DFT results

formula, space group, case, theory, result, experiment
NaN3, R-3m, at 1.5 GPa, DFT-r2SCAN, volume per atom 13.5 Å³/atom, -
ScInN2, P3m1, -, GW (G0W0@PBEsol), theoretical Eg^dir 2.161 eV, -
B2 CsCl, -, -, DFT-PBE, ⟨ε∞⟩ 2.746; mean long-wavelength refractive index 1.657; refractive index difference ne − no 0.000, "electronic permittivity = 2.6 (table mostly at 300 K), refractive index = 1.6418 (at 589 nm)"
AlH3, R-3c, +0.75% biaxial strain in the (0001) plane, DFT-PBEsol, shear modulus (VRH average) 45.90 GPa; Young's modulus (Voigt–Reuss–Hill average) 95.67 GPa; elastic tensor component C11 82.16 GPa; elastic tensor component C12 -11.96 GPa; elastic tensor component C13 18.31 GPa, -
BiTlS2, R-3m, at 2 GPa, DFT-HSE06, theoretical Eg^dir 0.454 eV, BiTlS2 (R-3m) at ambient pressure: band gap = 0.4 eV
alpha-AlF3, -, at 2.5 GPa, PET-MAD-S 1.6+D3(BJ) (machine-learned potential), volume per atom 9.9 Å³/atom, AlF3 (R-3c) at ambient pressure: volume = 10.90 Å³/atom (diffraction)
PbGeSeTe, R3m, -, PET-OMAD-S (machine-learned potential), elastic tensor component C44 28.45 GPa; Poisson's ratio (Hill) 0.264; longitudinal sound speed in the polycrystalline material 3.092 km s⁻¹; aggregate shear-wave velocity VS 1.751 km s⁻¹; Debye temperature (elastic) 192.7 K, -
anti-CdCl2-type Cs2O, R-3m, at 4.5 GPa, DFT-PBEsol, bulk modulus K 39 GPa, -
Ru2LaSi2, I4/mmm, -, DFT (LDA), volume per atom 17.1 Å³/atom, -
Al3Ag, P-6m2, -, DFT-PBEsol, elastic tensor component C13 70.82 GPa; elastic tensor component C33 138.7 GPa; elastic tensor component C44 32.82 GPa; Poisson's ratio (Hill) 0.329; longitudinal sound speed in the polycrystalline material 5.403 km s⁻¹; aggregate shear-wave velocity VS 2.731 km s⁻¹, -
ZnO, F-43m, +1.2% biaxial strain in the (001) plane, Tersoff (force field), elastic strain energy 1.450 meV atom⁻¹; ⟨σ∥⟩ (tension positive) 1.484 GPa, -
antifluorite Mg2Si, -, +1.2% uniaxial strain along [111], PET-OMat-S (machine-learned potential), "elastic strain energy 1.027 meV atom⁻¹; uniaxial stress (+ tensile, − compressive) 1.261 GPa", -
RuTi, Pm-3m, on the lattice of VRu, DFT-r2SCAN, D(E) averaged from about 0.2 eV below to about 0.2 eV above EF 0.228 states/eV per atom; Fermi velocity averaged over the Fermi surface 8.159 10⁵ m/s, -
ZnKAs, P6_3/mmc, -, PET-OMAD-S (machine-learned potential), volume per atom 25.8 Å³/atom, volume = 26.43 Å³/atom (diffraction)
InSc3N4, R-3m, -, DFT-PBEsol, volume per atom 11.5 Å³/atom, -
PdS, P4_2/mmc, -, PET-OMAD-S (machine-learned potential), shear modulus (VRH average) 17.88 GPa; Young's modulus (Voigt–Reuss–Hill average) 50.76 GPa; elastic tensor component C11 137.1 GPa; elastic tensor component C12 53.96 GPa; elastic tensor component C13 112.8 GPa; elastic tensor component C33 228.0 GPa, -